Simulation summary

Ru2Se7Sr3 (I4/mmm, No. 139) was studied in TPSS (remark: doubtful: it includes the strain energy of another functional's geometry), where its energy of formation equals -0.9 eV/atom. Within HSE06+D3(BJ), Hf2PtS2Se4 (Cm) (+2% uniaxial strain along [001]) is found to have a mean electron mass of 1.45 m_e. Within r²SCAN, Sr2Zn3Ge5 (P-4m2) is found to have an energy of formation of -0.3 eV/atom. Within GGA-PBEsol, TiPdS2 (P-6m2) is found to have an elastic Debye temperature of 338.4 K. MoNb2O8 (Cmm2, No. 35) (with the lattice vectors of V2MoO8) was studied in GGA-PBEsol, where its onset of strong absorption (10 per μm) equals 2.794 eV, its reflectance at 589 nm equals 21.85 %, its refractive index at 589 nm equals 2.755, its extinction coefficient at 589 nm equals 0.021, its refractive index at 193 nm equals 1.513 and its extinction coefficient at 193 nm equals 1.615. RbLaSe2 (R-3m) was studied in GGA-PBEsol, where its lattice constant a equals 4.411 Å, its lattice constant c equals 23.53 Å, its density equals 4.803 g/cm³ and its mean distance to the nearest neighbour equals 3.115 Å. As measured, RbLaSe2 (R-3m) has a = 4.431, c = 23.71 Å (153 K, X-ray diffraction). CaCrO2 (P4/mmm, No. 123) was studied in r²SCAN (remark: not the ground state), where its net moment equals 0.9 μB/atom. Within TASK, Mg2Hg3SeSTe3 (C2221) (on the lattice of Mg2Cd3SeSTe3) is found to have a mean electron mass of 0.16 m_e. Within LDA, epsilon-iron is found to have a density of states within about 0.2 eV of the Fermi level of 1.116 states/eV per atom and a mean Fermi velocity of 3.860 10⁵ m/s. Co9Hf2Ta (R-3m, No. 166) was studied in LDA (remark: doubtful: it includes the strain energy of another functional's geometry), where its energy of formation equals -0.3 eV/atom. Within GGA-PBEsol, CMn2Si2Ta2 (I4/mmm, No. 139) is found to have a net moment of 0.2 μB/atom. Within HSE, Al6As3GaP4 (R3m, No. 160) (biaxially strained by +1.6% in the (0001) plane, cell otherwise fixed) is found to have a calculated band gap of 1.9 eV.